First-principles data

When BrIPb (R3m, no. 160) (+2.4% biaxial strain in the (0001) plane, other dimensions held) is calculated with HSE06@PBE, the calculated E_g (direct) is 3.174 eV.
We ran GW (G₀W₀@PBE) on Si5Sn (Imm2, no. 44) (at 0.5 GPa) and found that its calculated E_g (direct) is 1.065 eV.
We ran rev-vdW-DF2 on Bi2GeTe4 (R-3m, no. 166) (at 1.5 GPa) and found that its calculated E_g (direct) is 0.425 eV. Experimentally, Bi2GeTe4 (R-3m) at ambient pressure has a band gap of 0.2 eV.
When cubic perovskite strontium hafnium oxide (at 9 GPa) is calculated with rSCAN, the calculated E_g (direct) is 4.695 eV. As measured, SrHfO3 (Pnma) has a band gap of 6.1 eV (film, spectroscopic ellipsometry).